Computed values

With LDA, we obtain for a two-dimensional (2D) nanosheet of CdI2-type Br2Fe (1-layer-thick film) a calculated band gap of 0.00 eV.
Calculations on a two-dimensional (2D) nanosheet of graphite (C) (P63/mmc) (N = 4 layers) with LAK yield a calculated band gap of 0.00 eV. Experiment gives C (P63/mmc) a band gap of 0.0 eV (film, 1 layer, electrical transport in field-effect transistors).
With PBE, we obtain for a (0001)-oriented SiSn surface (P-6m2) (H-capped slab of thickness 21.1 Å) (remark: doubtful: the gap is so narrow that the bands may be crossed or inverted) a calculated band gap of 0.14 eV.
With PBE0@PBE, we obtain for Ag2GeK2O6Si (C2) a calculated band gap of 3.41 eV.
Calculations on a two-dimensional (2D) nanosheet of TaTe4V (P2/m) (N = 2 layers) with MS2 yield a calculated band gap of 0.00 eV.
Calculations on a (11-20)-oriented Al5N2P3 surface (R3m) (3.6 Å thick film) with r2SCAN yield a calculated band gap of 2.34 eV.
With PBE0@PBE, we obtain for N2OSi2 (Cmc21) a calculated band gap of 7.14 eV.
Calculations on AlInGa2Sb4 (P-42m) with WC yield a calculated band gap of 0.00 eV.